| crystal | space group | system | method | bulk modulus K [GPa] | observed |
|---|---|---|---|---|---|
| Ag$_3$TaSeTe$_3$ | R3m, no. 160 | - | PET-OMat-S (machine-learned potential) | 43 | - |
| In4Ga3P6Sb | R3m | - | DFT (r2SCAN) | 69 | - |
| LiZnBN2 | I-4m2 | - | PET-OMAD-S (machine-learned potential) | 95 | - |
| WCo$_4$Cu | F$\bar{4}$3m, no. 216 | - | EAM (force field) | 179 | - |
| TaIrNi$_2$ | P4/mmm, no. 123 | on the lattice of TaCoNi2 | DFT-PBEsol | 417 | - |
| HgZn$_4$S$_3$Se$_2$ | Imm2, no. 44 | - | DFT-PBEsol | 69 | - |
| MgPb$_2$Sn$_2$S$_5$ | R3m, no. 160 | - | PET-OMAD-S (machine-learned potential) | 59 | - |
| TiCo | Pnma, no. 62 | - | DFT-PBEsol | 174 | TiCo (Pm-3m): bulk modulus = 154 GPa |
| Ti$_2$ZrCo$_3$ | P4/mmm, no. 123 | - | MACE-MPA-0 (machine-learned potential) | 151 | - |
| LaCdGa | P6$_3$/mmc, no. 194 | - | DFT-PBEsol | 61 | - |
| Sr$_2$OsBiO$_6$ | R$\bar{3}$, no. 148 | on the lattice of Ba2OsBiO6 | DFT (r2SCAN) | 104 | - |
| LuSc$_3$Ru$_6$Ni$_2$ | R3m, no. 160 | - | PET-OMat-S (machine-learned potential) | 174 | - |
| Hf4SnS10 | C2/m | - | PET-OMAD-S+D3(BJ) (machine-learned potential) | 47 | - |
| Ag$_6$Si | P4/mmm, no. 123 | - | hybrid DFT (HSE06) | 86 | - |
| NbRu$_2$Zn | Fm$\bar{3}$m, no. 225 | - | DFT (r2SCAN) | 236 | - |
| Ta10FeCo | I4/mmm | - | SevenNet-0 (machine-learned potential) | 205 | - |